* In6NPSb4 (Pmm2): PET-OMat-S (machine-learned potential) cell volume per atom 30.5 Å^3/atom
* HfMgPd₂ (P6₃/mmc): LAK cell volume per atom 18.3 Å^3/atom
* Mo₅Pt (Cmmm): HSE06 hybrid DFT cell volume per atom 15.4 Å^3/atom
* RbBrF₆ (rubidium hexafluorobromate) (R3̄m): PET-OMat-S (machine-learned potential) cell volume per atom 17.9 Å^3/atom
* C₂SiTi₃ (P6₃/mmc): r2SCAN+SOC cell volume per atom 12.0 Å^3/atom [expt.: volume 12.06 Å³/atom (diffraction)]
* Cr₂NiPt₅ (I4/mmm): MACE-MPA-0 (machine-learned potential) cell volume per atom 14.6 Å^3/atom
* AlBaPd₂ (P6₃/mmc): mBEEF cell volume per atom 23.9 Å^3/atom
* Al₃As₅In₂ (I4̄m2), pressure: 4 GPa: r2SCANh cell volume per atom 23.6 Å^3/atom
* Ag₂AuIn (F4̄3m): WC cell volume per atom 18.1 Å^3/atom
* BiNY₂ (P4/nmm): HSE06 hybrid DFT cell volume per atom 23.2 Å^3/atom
* CGe₄Si (P3m1): PET-MAD-S 1.6 (machine-learned potential) cell volume per atom 18.7 Å^3/atom
* CaNiO₆Ru (P312): HSE06 hybrid DFT cell volume per atom 11.9 Å^3/atom
* Al₂BrClS₂ (Cm): rVV10 cell volume per atom 25.1 Å^3/atom
* Ag₅Ba (F4̄3m): HISS cell volume per atom 22.7 Å^3/atom [expt.: Ag5Ba (P6/mmm): volume 22.42 Å³/atom (diffraction)]
* InZn₂Zr (I4̄m2): HSE06 hybrid DFT cell volume per atom 19.0 Å^3/atom
* Li₃O₄Rh (Cmmm), ε_biax = +1% in the (010) plane: HSE06 hybrid DFT cell volume per atom 8.8 Å^3/atom